Simulation summary

Q: What does r2SCAN+U+rVV10 give for Na3VCl6 (C2)?
A: The net magnetization is 0.20 μ_B/atom.

Q: What does r2SCAN+U give for Fe5O8 (C2/m)?
A: The net magnetization is 0.31 μ_B/atom.

Task: estimate the DFT (r2SCAN) result for Mn2Pd5Au5 (C2/m).
Answer: net magnetization 0.78 μ_B/atom

Task: estimate the DFT (r2SCAN) result for NiIrAu (P4/nmm).
Answer: net magnetization 0.00 μ_B/atom

Q: What does DFT (r2SCAN) give for Cs2CrTe3O12 (R-3m)?
A: The net magnetization is 0.00 μ_B/atom.

As measured, MnFeCoSi (F-43m) has a saturation moment per atom of 1.025 μB (5 K, SQUID magnetometry).
Task: estimate the DFT (r2SCAN) result for MnFeCoSi (F-43m).
Answer: net magnetization 1.58 μ_B/atom

Task: estimate the r2SCAN+U result for Rb3CuCd2F9 (C2/m).
Answer: net magnetization 0.00 μ_B/atom

Task: estimate the DFT (r2SCAN) result for Rh3IrZn (C2/m).
Answer: net magnetization 0.02 μ_B/atom

Q: What does DFT (r2SCAN) give for FeCo2Ir (P4/mmm)?
A: The net magnetization is 1.93 μ_B/atom.

Task: estimate the DFT (r2SCAN) result for NaNpP2O7 (C2).
Answer: net magnetization 0.36 μ_B/atom

Task: estimate the r2SCAN+U result for CeMoBO6 (P21/c).
Answer: net magnetization 0.11 μ_B/atom

Task: estimate the DFT (r2SCAN) result for K2Np2S5 (Cmce).
Answer: net magnetization 0.67 μ_B/atom

Task: estimate the DFT (r2SCAN) result for BaTiRuO6 (P312).
Answer: net magnetization 0.00 μ_B/atom

Q: What does DFT (r2SCAN) give for FeNi12Zn3 (P4/mmm)?
A: The net magnetization is 0.58 μ_B/atom.

Q: What does DFT (r2SCAN) give for BaLa8Co4 (I4/m)?
A: The net magnetization is 0.00 μ_B/atom.

Q: What does r2SCAN+U give for SrMg14CoO16 (Pmmm)?
A: The net magnetization is 0.00 μ_B/atom.

Q: What does r2SCAN+rVV10 give for Li2PbPuBr8 (P-1)?
A: The net magnetization is 0.33 μ_B/atom.

Task: estimate the DFT (r2SCAN) result for In2NpBr3F3 (Imm2).
Answer: net magnetization 0.00 μ_B/atom

Task: estimate the DFT (r2SCAN) result for HfV4S8 (P63/mmc).
Answer: net magnetization 0.00 μ_B/atom

Task: estimate the r2SCAN+rVV10 result for C8H8Cl2CoN4 (I4122).
Answer: net magnetization 0.00 μ_B/atom

Q: What does r2SCAN+U give for Sr2CoTiO6 (Fm-3m)?
A: The net magnetization is 0.00 μ_B/atom.

Q: What does r2SCAN+rVV10 give for K2CoTiS4 (Fddd)?
A: The net magnetization is 0.00 μ_B/atom.

Q: What does DFT (r2SCAN) give for Ti2IrPdAl2 (P-6m2)?
A: The net magnetization is 0.00 μ_B/atom.

Task: estimate the r2SCAN+U result for CaFe2(P2O7)2 (P-1).
Answer: net magnetization 0.00 μ_B/atom